First-principles data

According to PET-OMAD-S (machine-learned potential), tetragonal VMo₂ (space group I4/mmm, #139) has a V/N of 14.5 Å3/atom. At the HISS+SOC level, orthorhombic Zr₃Ru₃Ir₃Al₂In (space group Imm2, #44) shows a calculated E_gap of 0.69 eV. Experimentally, WSSe (Janus 2H-type monolayer, P3m1) has a highest zone-centre phonon of 423 cm⁻¹ (monolayer, 10 K, Raman). According to rVV10, hexagonal WSSe (space group P6̄m2, #187) (shear strain of +2.4% between the [11̄00] and [0001] directions) (remark: without LO-TO splitting) has a top zone-centre optical mode of 404 cm^-1. At the rVV10 level, hexagonal ReSTe (space group P6̄m2, #187) shows an E_f of 0.00 eV/atom. According to PBEsol, hexagonal LaPt₃Zn₂ (space group P6/mmm, #191) has a bulk modulus B0 of 160 GPa. At the HSE06 level, Pb4ZnS4Te (space group Imm2) shows a calculated E_gap of 0.68 eV. At the PBEsol level, triclinic InBiTa₂O₈ (space group P1̄, #2) (+1.6% equibiaxial strain in (001)) (remark: without LO-TO splitting) shows a top zone-centre optical mode of 860 cm^-1. At the SOGGA level, InAl3P2As2 (space group Cm) (remark: doubtful: it includes the strain energy of another functional's geometry) shows an E_f of -0.34 eV/atom. At the PBEsol level, orthorhombic RuSi (ruthenium monosilicide) (space group Cmcm, #63) (cell parameters taken from PtSi) shows a density of states within about 0.2 eV of the Fermi energy of 0.982 states/eV per atom, an average electron speed at the Fermi level of 3.817 10⁵ m/s, a Drude plasma energy ħω_p averaged over directions of 5.705 eV and a direction-averaged ρλ of 7.408 10⁻¹⁶ Ω m². According to PBEsol, Y2PTe (space group R-3m) has a bulk modulus B0 of 79 GPa. According to r2SCAN, infinite-layer CaCuO₂ (+2% equibiaxial strain in (100)) has a lowest zone-center optical phonon frequency (negative if imaginary) of 103.3 cm^-1. According to PET-MAD-S 1.6 (machine-learned potential), monoclinic Zn₄Pb₂Se₄TeS (space group Cm, #8) (cell parameters taken from Zn₄Hg₂Se₄TeS) (remark: without LO-TO splitting) has a top zone-centre optical mode of 273 cm^-1. At the HSE06 level, monoclinic In₃AsS₃ (space group Cm, #8) shows a V/N of 28.4 Å3/atom. At the EAM (force field) level, monoclinic Au₃CuAg₂ (space group C2/m, #12) (+3% strain along [010], no Poisson relaxation) (remark: without LO-TO splitting) shows a top zone-centre optical mode of 156 cm^-1. At the Stillinger-Weber (force field) level, rhombohedral Hg₃Zn₂S₄Te (space group R3m, #160) (remark: without LO-TO splitting) shows a top zone-centre optical mode of 436 cm^-1. According to HSE06, cubic MnFeZn₂ (space group Fm3̄m, #225) has an E_f of 0.01 eV/atom.